Calculated properties

Compound & Space group & System & Functional & Remark & Result & measured \\
\hline
Hf2TiNb3N6 & P3m1 & -1.5% uniaxial strain along [11-20] & DFT-LDA & - & density of states within about 0.4 eV of the Fermi level 0.398 states/eV per atom; energy relative to the unstrained cell 2.471 meV/atom; uniaxial stress, positive in tension -4.627 GPa & - \\
GeSi3 & R3m & -1.5% biaxial strain in the (0001) plane & GGA-PBEsol & - & volume 20 Å³ per atom & - \\
potassium lanthanum titanium oxide (KLaTi2O6) & Pmm2 & - & GGA-PBE & - & energy of formation -3.0 eV per atom & - \\
potassium tantalum niobium oxide (K2TaNbO6) & R3m & -4.5% isotropic strain within the (11-20) plane & GGA-PBE & - & theoretical smallest direct gap 2.183 eV & - \\
shandite-type Pb2Ni3Se2 & - & +1.5% isotropic strain within the (10-10) plane & PW91 & - & density of states within about 0.2 eV of the Fermi level 0.524 states/eV per atom; energy relative to the unstrained cell 1.656 meV/atom; mean in-plane stress, positive in tension 1.016 GPa & - \\
rubidium potassium nickel fluoride (RbKNiF4) & P4/mmm & - & PBE+U & - & largest spin moment on one atom 1.830 μB & - \\
Ag3PS4 & Pmn2_1 & - & HSE06@PBE & - & theoretical band gap 2.3 eV & band gap = 2.43 eV (powder, diffuse reflectance) \\
AlPN2 & P-6m2 & - & r²SCAN & doubtful & mean Fermi velocity 5.092 10⁵ m/s & - \\
SnSi2CGe2 & P3m1 & - & rev-vdW-DF2 & - & lattice constant a 3.211 Å; lattice constant c 12.34 Å; density 5.005 g/cm³; mean distance to the nearest neighbour 2.246 Å & - \\
CaIrO3 & Cmcm & at 16 GPa & GGA-PBE & doubtful & density of states within about 0.2 eV of the Fermi level 0.595 states/eV per atom; largest spin moment on one atom 0.236 μB & - \\
NaNO2 & Imm2 & +1.5% shear strain between [001] and [100] & GW (G0W0 from PBE) & - & theoretical smallest direct gap 6.712 eV & unstrained NaNO2 (Imm2): optical gap = 3.14 eV (293.15 K, optical absorption edge) \\
hafnium vanadium boride (HfVB2) & Pmc2_1 & - & GGA-PBEsol & - & density of states within about 0.2 eV of the Fermi level 0.376 states/eV per atom & - \\
Zr2S3Te & P3m1 & - & r²SCAN & - & theoretical band gap 0.0 eV & - \\
Mn2GaAlSn2 & P4mm & - & GGA-PBEsol & - & energy of formation -0.1 eV per atom & - \\
intermetallic Fe4Co3Pd & Im-3m & - & DFT-LDA & - & energy of formation 0.1 eV per atom & - \\
Al5GaSb3As3 & Pm & ε = +1.5% along [001], all other strain components zero & HSE06@PBE & - & theoretical band gap 1.1 eV & - \\
Sr2AsH & P4/mmm & -3% isotropic strain within the (001) plane & GGA-PBE & - & strain normal to the (001) plane 0.664 % & - \\
magnesium lanthanum tantalum oxide (Mg2LaTaO6) & R-3 & -1% isotropic strain within the (0001) plane & GGA-PBEsol & - & lattice constant a 5.511 Å; lattice constant c 14.38 Å; density 6.117 g/cm³; mean distance to the nearest neighbour 2.036 Å; shortest distance from La to its first shell of neighbours 2.386 Å; longest distance from La to its first shell of neighbours 2.386 Å & - \\
Cu4SiCS6 & C2 & - & GGA-PBEsol & doubtful & mean electron mass 0.83 electron masses & - \\
La4O3Te3 & P2/m & - & GGA-PBEsol & - & volume 25 Å³ per atom & - \\
HfV2WN2 & P4mm & - & PET-OMat-S (machine-learned potential) & - & bulk modulus 249 GPa & - \\
aluminum indium gallium sulfide (AlInGa2S6) & R3 & ε_[11-20] = +1.5%, uniaxial & DFT-LDA & - & hole mass (harmonic mean over directions) 0.585 m_e; energy relative to the unstrained cell 1.386 meV/atom; uniaxial stress, positive in tension 1.682 GPa & - \\
scandium copper selenide (ScCu3Se3) & R-3 & at a pressure of 15 GPa & PET-OMat-S+D3(BJ) (machine-learned potential) & - & volume 15 Å³ per atom & - \\
TiNbSrBaO6 & P4mm & +1.2% isotropic strain within the (001) plane & GGA-PBEsol & - & strain normal to the (001) plane -0.659 % & - \\